DFT results

We ran optB86b-vdW on PbS (lead sulfide) (P4/nnc, #126) and found that its volume is 26.8 Å³/atom. In the lab, PbS (Fm-3m) shows a volume of 25.98 Å³/atom (200 K, diffraction).

We ran HSE06+D3 on TiCl2 (titanium chloride) (P31m, #157) (spin-unpolarized) and found that its volume is 19.3 Å³/atom.

When SrS2O6 (R-3, #148) is calculated with r2SCAN, the volume is 13.5 Å³/atom.

We ran r²SCAN+rVV10 on AgBi5Te2 (silver bismuth telluride) (R3m, #160) and found that its volume is 34.3 Å³/atom.

We ran r²SCAN+rVV10 on BaSi2 (barium silicide) (I4_1/amd, #141) and found that its volume is 25.5 Å³/atom. In the lab, BaSi2 (P-3m1) shows a volume of 25.20 Å³/atom (diffraction).

We ran r2SCAN on Ti2Nb2V3Zn5 intermetallic (P-6m2, #187) and found that its volume is 14.9 Å³/atom.

We ran r²SCAN+rVV10 on rock-salt InSb (Fm-3m, #225) and found that its volume is 27.7 Å³/atom. When InSb (F-43m) is measured, the volume is 34.12 Å³/atom (diffraction).

We ran r2SCAN on FeRu2Al4Si (iron ruthenium aluminum silicide) (P4/mmm, #123) and found that its volume is 12.9 Å³/atom.

When Be4PoTe3 (R3m, #160) is calculated with r²SCAN+rVV10, the volume is 23.1 Å³/atom.

We ran r2SCAN on La6Al6Sn36Sb11 (lanthanum aluminum tin antimonide) (P-3m1, #164) and found that its volume is 34.0 Å³/atom.

When ScInMoO6 (scandium indium molybdenum oxide) (Pbcn, #60) is calculated with r²SCANh, the volume is 11.7 Å³/atom.

When GaRuO4 (gallium ruthenium oxide) (Cmmm, #65) is calculated with r2SCAN, the volume is 10.4 Å³/atom.